Calculated properties

| crystal | space group | case | theory | remark | V/N [Å^3/atom] | experiment |
|---|---|---|---|---|---|---|
| Mo₂Mn₃Si | R3̄m | - | r²SCAN | - | 12.7 | - |
| KNi₂Se₂ | I4/mmm | at p = 8 GPa | HISS | doubtful: it relaxed to a cell whose proportions differ from the given one's by over 8% | 17.4 | KNi2Se2 (I4/mmm) at ambient pressure: volume = 20.49 Å³/atom (300 K, diffraction) |
| ordered Mg₀.₅Hg₀.₅O | R3̄m | - | GGA-PBEsol | - | 13.3 | - |
| aluminum arsenide | - | -0.5% (111) biaxial strain | GFN1-xTB (tight binding) | - | 21.6 | unstrained AlAs (F-43m): volume = 22.67 Å³/atom (diffraction) |
| CsCuO₂ | Cmcm | - | LDA | - | 20.3 | volume = 21.59 Å³/atom (diffraction) |
| Sn₂Te₅ | C2/m | - | GGA-PBEsol | - | 33.1 | - |
| dinickel boride | I4/mcm | +2% (001) biaxial strain | PET-MAD-S 1.6 (machine-learned potential) | - | 8.7 | unstrained Ni2B (I4/mcm): volume = 8.82 Å³/atom (diffraction) |
| NiSi2 | Fm-3m | - | HSE | - | 13.0 | volume = 13.17 Å³/atom (diffraction) |
| tellurium trioxide | Pnma | - | HSE | - | 11.8 | TeO3 (R-3c): volume = 11.27 Å³/atom (diffraction) |
| Sc3Cu2Al | P4/mmm | - | HSE | - | 18.1 | - |
| HfZrCu2 | P4mm | - | MACE-MPA-0 (machine-learned potential) | - | 17.1 | - |
| SiGe3 | R3m | - | HSE | - | 22.2 | - |
| ordered PtSe₁.₅Te₀.₅ | P3m1 | - | r²SCAN+D3(BJ) | - | 21.7 | - |
| KCaCoH₆ | F4̄3m | - | LDA | - | 10.2 | - |
| skippenite (Bi₂Se₂Te) | R3̄m | -0.75% (0001) biaxial strain | GFN1-xTB (tight binding) | - | 27.2 | unstrained Bi2Se2Te (R-3m): volume = 29.43 Å³/atom (diffraction) |
| ordered In₀.₅Ga₀.₅S₀.₂₅Se₀.₇₅ | Pm | -1% (001) biaxial strain | LDA | - | 24.8 | - |
| MgCd2Zn5O8 | P3m1 | - | PET-OMat-S+D3(BJ) (machine-learned potential) | - | 13.1 | - |
| TiTa₂Sb | P4₂/mmc | - | r²SCAN | - | 18.1 | - |
| ordered Cs₀.₅K₀.₅H₂N | Pm | - | GGA-PBEsol | - | 16.0 | - |
| HgTeSeS | C2/m | - | MACE-MPA-0+D3(BJ) (machine-learned potential) | doubtful: it relaxed to a cell whose proportions differ from the given one's by over 8% | 26.1 | - |
| LaYCu2O4 | P-3m1 | 1 + 1 superlattice | r²SCAN | - | 16.7 | - |
| nickel orthosilicate spinel | - | +0.8% (110) biaxial strain | r²SCAN+rVV10 | - | 9.3 | unstrained Ni2SiO4 (Fd-3m): volume = 9.30 Å³/atom (296 K, diffraction) |
| mercurous fluoride | I4/mmm | at p = 4 GPa | LDA+SOC | - | 15.8 | HgF (I4/mmm) at ambient pressure: volume = 18.25 Å³/atom (diffraction) |
| YVS₄ | P1̄ | at p = 2 GPa | LDA | - | 20.9 | - |
| Cs₂PbCl₂At₂ | I4/mmm | -1% strain applied along the [110] axis | LDA | - | 40.9 | - |
| ordered InTa₀.₅Nb₀.₅O₄ | P2 | +1.5% (010) biaxial strain | r²SCAN | - | 12.3 | - |
| ordered PtS₀.₆SeTe₀.₄ | P3m1 | at p = 2 GPa | rVV10 | - | 21.0 | - |
| BaGa₂ | Fd3̄m | - | PBEsol+D3(BJ) | - | 22.6 | - |
| Au2Ga2Se3Te | R3m | - | rVV10 | - | 28.1 | - |
| Co2NiSi3P6 | C2 | +1.2% biaxial strain in the (010) plane | GGA-PBEsol | - | 16.5 | - |
| Hf₃RuGa₂ | P4/mmm | - | r²SCAN | - | 17.7 | - |
| Mg3VO4 | P2/c | - | r²SCAN | - | 9.4 | - |